Compound	Symmetry	System	Method	Remark	Result	experiment
hexagonal AuMnP	P-62m, #189	-	WC	-	net magnetic moment 1.31 μB/atom	-
hexagonal silver chloride	P6_3mc, #186	-	DFT (PBEsol)	doubtful	static dielectric constant 6.8	AgCl (Fm-3m): static permittivity = 11.2 (298 K)
double perovskite BiCuCs2Cl6	Fm-3m, #225	at a pressure of 4 GPa	DFT (PBEsol)	-	lattice constant a 10.06 Å; density 4.899 g/cm³; mean distance to the nearest neighbour 2.640 Å; shortest distance from Cl to its first shell of neighbours 2.375 Å; longest distance from Cl to its first shell of neighbours 2.655 Å; change in volume -8.549 %	-
zincblende zinc sulphide	F-43m, #216	-0.75% (110) biaxial strain	Stillinger-Weber (force field)	-	volume 19.6 Å³/atom	unstrained ZnS (F-43m): volume = 20.51 Å³/atom (diffraction)